First-principles data

[r2SCAN] Zr4PtAg (P4/mmm): density of states within about 0.2 eV of the Fermi level = 0.512 states/eV per atom, Drude plasma energy (mean over directions) = 3.778 eV, Drude plasma energy (in the basal plane) = 4.179 eV, Drude plasma energy (along c) = 2.808 eV, resistivity times mean free path, ρλ (mean over directions) = 17.86 10⁻¹⁶ Ω m², resistivity times mean free path, ρλ (in the basal plane) = 14.27 10⁻¹⁶ Ω m²
[PBEsol] cubic AlAu (P2₁3, no. 198), cell parameters taken from PdAl: lowest optical phonon at the zone centre (negative if imaginary) = 62.34 cm⁻¹
[r2SCAN] TaAu5 (C2/m): density of states within about 0.2 eV of the Fermi level = 0.367 states/eV per atom
[PET-OMat-S (machine-learned potential)] La3ScS (Pm-3m): bulk modulus = 44 GPa
[PET-OMat-S (machine-learned potential)] tetragonal BiMgRb (P4/nmm, no. 129): lowest optical phonon at the zone centre (negative if imaginary) = 48.70 cm⁻¹
[r2SCANh] orthorhombic CaMgSSe (Amm2, no. 38), -2.4% uniaxial deformation along [010]: theoretical band gap = 3.77 eV
[BEEF-vdW] Li2O (Fm-3m): lowest optical phonon at the zone centre (negative if imaginary) = 448.0 cm⁻¹
[PBEsol] triclinic AsS₃ScSe (P1, no. 1), cell parameters taken from GaAsS₃Se: lowest optical phonon at the zone centre (negative if imaginary) = 56.73 cm⁻¹, mean electronic relative permittivity = 8.668, long-wavelength refractive index (mean over directions) = 2.944
[r2SCAN+D3(BJ)] orthorhombic indium(III) antimonide (Cmcm, no. 63): density of states within about 0.4 eV of the Fermi level = 0.376 states/eV per atom
[MS2] RbCuC2 (P42/mmc): theoretical band gap = 2.01 eV
[PET-OMAD-S (machine-learned potential)] orthorhombic MgNZr₃ (Pmmm, no. 47), -3.6% (100) biaxial strain, out-of-plane dimension fixed (remark: without LO-TO splitting): top optical phonon = 627 cm⁻¹
[r2SCAN] orthorhombic diantimony pentoxide (Fdd2, no. 43), ε_biax = -1% in the (001) plane: volume = 14.4 Å³ per atom [experiment: unstrained Sb2O5 (C2/c): volume = 11.37 Å³/atom (diffraction)]
[r2SCAN] InAl4P5 (R3m), at 1.5 GPa (remark: without LO-TO splitting): top optical phonon = 485 cm⁻¹
[PET-OMat-S (machine-learned potential)] LaNi4Sn (Cmmm) (remark: without LO-TO splitting): top optical phonon = 272 cm⁻¹
[HSE06] rhombohedral Ca₄ClIN₂ (R3̄m, no. 166), ε_biax = -2.4% in the (112̄0) plane: strain normal to the (11-20) plane = 1.272 %
[B3LYP] rhombohedral C₅P₄ (R3c, no. 161): theoretical band gap = 3.90 eV
[PBEsol] KIrTe2 (P-3m1) (remark: without LO-TO splitting): top optical phonon = 185 cm⁻¹
[MACE-MPA-0 (machine-learned potential)] orthorhombic Ge₂Si₃Sn₅ (Imm2, no. 44): lowest optical phonon at the zone centre (negative if imaginary) = 27.24 cm⁻¹
[MS2] cubic CuGaLaSr (F4̄3m, no. 216), cell parameters taken from CaLaCuGa: density of states within about 0.2 eV of the Fermi level = 0.624 states/eV per atom, mean Fermi velocity = 4.946 10⁵ m/s
[r2SCAN] rhombohedral BaLuTe₂ (R3̄m, no. 166): resistivity at 300 K = 26.0 μΩ cm
[r2SCAN+D3(BJ)-ATM] monoclinic AgGaO₈Se₂ (C2/m, no. 12), -3% (001) biaxial strain, out-of-plane dimension fixed (remark: without LO-TO splitting): top optical phonon = 978 cm⁻¹
[HISS+SOC] tetragonal MoTa₂W₂ (I4mm, no. 107): theoretical band gap = 0.00 eV
[r2SCAN] Li2TiN2 (P-3m1), +2.4% uniaxial strain along [1-100]: lattice constant a = 3.117 Å, lattice constant c = 5.341 Å, density = 3.365 g/cm³, mean distance to the nearest neighbour = 1.995 Å, shortest distance from Ti to its first shell of neighbours = 2.101 Å, longest distance from Ti to its first shell of neighbours = 2.145 Å
[r2SCAN] triclinic Al₂N₃P₃Si₂Sr₂ (P1, no. 1): mean electronic relative permittivity = 6.751, long-wavelength refractive index (mean over directions) = 2.598